Computed values

Q: What does DFT-r2SCAN give for tetragonal Sr2YPd4Sb3 [P-4m2]?
A: The atomic volume is 23.9 A^3/atom.

Q: What does DFT-r2SCAN give for TiFe4Ga [F-43m]?
A: The atomic volume is 12.8 A^3/atom.

Q: What does DFT-r2SCAN give for V5MoRu4 [P4/mmm]?
A: The atomic volume is 13.6 A^3/atom.

Q: What does DFT-r2SCAN give for rhombohedral Y3HfFe8 [R3m]?
A: The atomic volume is 16.0 A^3/atom.

Q: What does r2SCAN+rVV10 give for monoclinic C11H17N3O3 [Pc]?
A: The atomic volume is 7.9 A^3/atom.

Task: estimate the DFT-r2SCAN result for orthorhombic ScZr2Ni4Ge4 [Immm].
Answer: atomic volume 15.0 A^3/atom

Task: estimate the r2SCAN+U result for triclinic CeFeW3O12 [P-1].
Answer: atomic volume 13.4 A^3/atom
Experimentally, it has a volume of 13.14 Å³/atom (diffraction).

Task: estimate the DFT-r2SCAN result for trigonal Ti8Ga4CN3 [P-3m1].
Answer: atomic volume 13.1 A^3/atom